r2SCAN meta-GGA gives Cd1 In1 Ni2 Zr1 in Cmmm (uniaxially strained by -1% along [001]) a density of electronic states g(E) within roughly 0.2 eV on either side of the Fermi level of 0.541 states/eV per atom.
revTPSS gives Sn2Si5Ge in P3m1 (-0.5% uniaxial strain along [11-20]) a density of electronic states g(E) within roughly 0.2 eV on either side of the Fermi level of 0.070 states/eV per atom.
DFT (PBEsol) gives ordered Ta0.4Nb0.6C in C2/m a density of electronic states g(E) within roughly 0.2 eV on either side of the Fermi level of 0.332 states/eV per atom.
vdW-DF-cx predicts that Co1 Ir1 Mo1 in Imma has a density of electronic states g(E) within roughly 0.2 eV on either side of the Fermi level of 1.410 states/eV per atom.
TPSS predicts that Al1 Fe2 V1 in Fm-3m (remark: doubtful) has a density of electronic states g(E) within roughly 0.2 eV on either side of the Fermi level of 0.049 states/eV per atom.
DFT (PBEsol) gives ordered Na0.5Li0.5ScTe2 in P4/mmm (remark: doubtful) a density of electronic states g(E) within roughly 0.2 eV on either side of the Fermi level of 0.164 states/eV per atom.
DFT (PBEsol) predicts that Ir1 La1 Si3 in I4mm (-3% (001) biaxial strain) has a density of electronic states g(E) within roughly 0.2 eV on either side of the Fermi level of 0.303 states/eV per atom, a strain-induced change in total energy of 24.39 meV/atom and an avg. in-plane stress (+ = tension) of -7.692 GPa.
DFT (PBE) gives WC-type TaC in P-6m2 a density of electronic states g(E) within roughly 0.2 eV on either side of the Fermi level of 0.808 states/eV per atom and an average band velocity magnitude at E_F of 3.744 10⁵ m/s.
DFT (PBE) predicts that Ga1 Mo3 in Pm-3n (lattice parameters set to Mn3Ga values) has a density of electronic states g(E) within roughly 0.2 eV on either side of the Fermi level of 0.237 states/eV per atom.
AM05 predicts that Rb4Cd2CS2 in P4/mmm has a density of electronic states g(E) within roughly 0.2 eV on either side of the Fermi level of 0.674 states/eV per atom.
WC gives Ni2 V1 in I4/mmm a density of electronic states g(E) within roughly 0.2 eV on either side of the Fermi level of 0.759 states/eV per atom and an average band velocity magnitude at E_F of 2.354 10⁵ m/s.
DFT (PBEsol) gives Co2 Mn1 Ru1 Si2 in P-3m1 a density of electronic states g(E) within roughly 0.2 eV on either side of the Fermi level of 0.429 states/eV per atom, a spin polarization around the Fermi energy of 76.77 % and a maximum site-projected spin moment of 3.025 Bohr magnetons.
DFT-LDA gives C15 CaAl2 in Fd-3m a density of electronic states g(E) within roughly 0.2 eV on either side of the Fermi level of 0.448 states/eV per atom, a G_VRH of 46.20 GPa, an E_VRH of 110.2 GPa, an elastic tensor component C11 of 120.2 GPa, an elastic tensor component C12 of 29.34 GPa and an elastic tensor component C44 of 46.73 GPa. Measurements on it find a Young's modulus of 85.5 GPa (nanoindentation) and a C11 of 97 GPa.
PBE+D3(BJ) predicts that Re1 S3 Te1 W1 in P3m1 has a density of electronic states g(E) within roughly 0.2 eV on either side of the Fermi level of 0.444 states/eV per atom, a spin polarization around the Fermi energy of 4.46 % and a maximum site-projected spin moment of 0.218 Bohr magnetons.
DFT-LDA predicts that Cr2 Tl1 in I4/mmm (uniaxially strained by +1.5% along [001]) has a density of electronic states g(E) within roughly 0.2 eV on either side of the Fermi level of 0.917 states/eV per atom and an average band velocity magnitude at E_F of 3.061 10⁵ m/s.
revPBE predicts that Au1 Cu1 Ni4 Sn2 in R-3m has a density of electronic states g(E) within roughly 0.2 eV on either side of the Fermi level of 0.593 states/eV per atom.